First-principles data

* ZrNbCN [P3m1]: DFT-PBEsol near-Fermi-level density of states (DOS, window half-width ≈ 0.4 eV) 0.288 states/eV per atom
* anti-CdI2-type Ti2O, nitrogen-on-oxygen substitution, 1 out of 9: DFT-r2SCAN near-Fermi-level density of states (DOS, window half-width ≈ 0.4 eV) 0.362 states/eV per atom
* MnAl12 [Im-3]: DFT (LDA) near-Fermi-level density of states (DOS, window half-width ≈ 0.4 eV) 0.309 states/eV per atom
* Ge2Si3C3 [Amm2]: v2-sregTM near-Fermi-level density of states (DOS, window half-width ≈ 0.4 eV) 0.116 states/eV per atom
* CoCuIn2 [P6/mmm], magnesium-on-indium substitution (next to 6 Cu), 1 out of 18: DFT-r2SCAN near-Fermi-level density of states (DOS, window half-width ≈ 0.4 eV) 0.350 states/eV per atom, degree of spin polarisation around EF -26.21 %, net spin magnetic moment per cell 13.18 μ_B, largest local spin magnetic moment μ_spin 1.652 μ_B
* ZrIrIn5 [P4/mmm], neutral indium vacancy (11-fold site), 28-atom supercell: DFT-PBEsol near-Fermi-level density of states (DOS, window half-width ≈ 0.4 eV) 0.404 states/eV per atom
* Ni5Zn4In [P4/mmm], neutral indium-on-nickel antisite (site 3 of 3), 40-atom supercell: BEEF-vdW near-Fermi-level density of states (DOS, window half-width ≈ 0.4 eV) 0.446 states/eV per atom
* Y2AuCuSi2 [P-6m2], zinc-on-copper substitution, 1 out of 4: DFT-PBEsol near-Fermi-level density of states (DOS, window half-width ≈ 0.4 eV) 0.493 states/eV per atom
* Ta9VGe6 [Amm2], neutral tantalum vacancy (next to 5 Ge, 8 Ta and 2 V), 32-atom supercell: DFT-r2SCAN near-Fermi-level density of states (DOS, window half-width ≈ 0.4 eV) 0.526 states/eV per atom
* Y4CNSe2 [P2/m], neutral nitrogen vacancy, 32-atom supercell: DFT-HSE06 near-Fermi-level density of states (DOS, window half-width ≈ 0.4 eV) 0.258 states/eV per atom
* Ir3NiSi2 [P-4m2], neutral iridium-on-silicon antisite, 24-atom supercell: AM05 near-Fermi-level density of states (DOS, window half-width ≈ 0.4 eV) 0.674 states/eV per atom
* Pd12Au3Bi [P4/mmm]: DFT-r2SCAN near-Fermi-level density of states (DOS, window half-width ≈ 0.4 eV) 1.035 states/eV per atom
* HfNbTi2O8 [Pmm2], phosphorus-on-oxygen substitution (site 8 of 8), 1 out of 16: r2SCAN+D3(BJ) near-Fermi-level density of states (DOS, window half-width ≈ 0.4 eV) 0.251 states/eV per atom
* Hf3ZrS7Te [P3m1], tantalum-on-zirconium substitution, 1 out of 4: HSE06+D3(BJ) near-Fermi-level density of states (DOS, window half-width ≈ 0.4 eV) 0.173 states/eV per atom
* Fe2Si [P4/mmm], cobalt-on-iron substitution (next to 12 Fe and 2 Si), 1 out of 16: DFT-PBEsol near-Fermi-level density of states (DOS, window half-width ≈ 0.4 eV) 0.761 states/eV per atom, degree of spin polarisation around EF 11.02 %, net spin magnetic moment per cell 17.34 μ_B, largest local spin magnetic moment μ_spin 2.649 μ_B
* Ca2BN [C2/m], neutral interstitial calcium, 24-atom supercell: DFT-r2SCAN near-Fermi-level density of states (DOS, window half-width ≈ 0.4 eV) 0.339 states/eV per atom
* La2Au7Al3 [P2/m], neutral interstitial boron atom, 24-atom supercell: r2SCAN+SOC near-Fermi-level density of states (DOS, window half-width ≈ 0.4 eV) 0.388 states/eV per atom
* HfPtPdCu [I-4m2]: MS1 near-Fermi-level density of states (DOS, window half-width ≈ 0.4 eV) 0.350 states/eV per atom
* AgCu2MnSe4 [I-42m]: DFT-PBEsol near-Fermi-level density of states (DOS, window half-width ≈ 0.4 eV) 0.519 states/eV per atom, degree of spin polarisation around EF 45.93 %, isotropic shear modulus μ (Hill approximation) 11.65 GPa, E_VRH 33.11 GPa, c11 86.31 GPa, c12 68.60 GPa
* LaY2ScP4 [P2/m]: DFT-PBEsol near-Fermi-level density of states (DOS, window half-width ≈ 0.4 eV) 0.142 states/eV per atom
* Y2CS [R-3m], neutral yttrium vacancy, 28-atom supercell: DFT-PBEsol near-Fermi-level density of states (DOS, window half-width ≈ 0.4 eV) 0.565 states/eV per atom
* PdSe2 [Pa-3], arsenic-on-palladium substitution, 1 out of 8: DFT-r2SCAN near-Fermi-level density of states (DOS, window half-width ≈ 0.4 eV) 0.527 states/eV per atom
* L21 Co2FeAl: r2SCAN+rVV10 near-Fermi-level density of states (DOS, window half-width ≈ 0.4 eV) 0.382 states/eV per atom, degree of spin polarisation around EF -3.92 %, largest local spin magnetic moment μ_spin 2.945 μ_B; vs experiment: CoFe0.5Al0.5 (Pm-3m): ordered moment 2.68 μB (film, 10 nm, for Fe, 300 K, XMCD sum rules)
* ThRuSi3 [I4mm]: HSEsol near-Fermi-level density of states (DOS, window half-width ≈ 0.4 eV) 0.283 states/eV per atom
* Sn3Si3C4Ge2 [Cm], neutral germanium-on-tin antisite (next to 4 C), 36-atom supercell: r2SCAN+rVV10 near-Fermi-level density of states (DOS, window half-width ≈ 0.4 eV) 0.140 states/eV per atom
* CoCu3Ni [Cm]: DFT-HSE06 (remark: doubtful: the cell isn't fully relaxed) near-Fermi-level density of states (DOS, window half-width ≈ 0.4 eV) 0.284 states/eV per atom, degree of spin polarisation around EF -21.02 %, largest local spin magnetic moment μ_spin 2.029 μ_B, mixing enthalpy with respect to I4/m Co4Ni and I4/m Cu4Ni 4.642 meV atom⁻¹
* VPt9Pd2 [P4/mmm], nickel-on-platinum substitution (site 4 of 4), 1 out of 36: DFT-PBEsol near-Fermi-level density of states (DOS, window half-width ≈ 0.4 eV) 1.298 states/eV per atom
* Ni5Sn [R32], neutral nickel vacancy (next to 9 Ni and 3 Sn), 24-atom supercell: DFT-PBEsol near-Fermi-level density of states (DOS, window half-width ≈ 0.4 eV) 1.466 states/eV per atom, degree of spin polarisation around EF -5.99 %, largest local spin magnetic moment μ_spin 0.102 μ_B
* B27 TiSi: DFT-PBEsol near-Fermi-level density of states (DOS, window half-width ≈ 0.4 eV) 0.400 states/eV per atom
* SrMg5 [P4/mmm], zirconium-on-strontium substitution, 1 out of 9: DFT (LDA) (remark: doubtful) near-Fermi-level density of states (DOS, window half-width ≈ 0.4 eV) 0.509 states/eV per atom
* GeSi12C [R3m], In substituting for Ge, 1 in 4: DFT-HSE06 near-Fermi-level density of states (DOS, window half-width ≈ 0.4 eV) 0.055 states/eV per atom
* CaFe4Al8 [C2/m], neutral B interstitial, 26-atom cell: DFT-r2SCAN near-Fermi-level density of states (DOS, window half-width ≈ 0.4 eV) 0.422 states/eV per atom, degree of spin polarisation around EF -34.55 %, net spin magnetic moment per cell 13.37 μ_B, largest local spin magnetic moment μ_spin 1.927 μ_B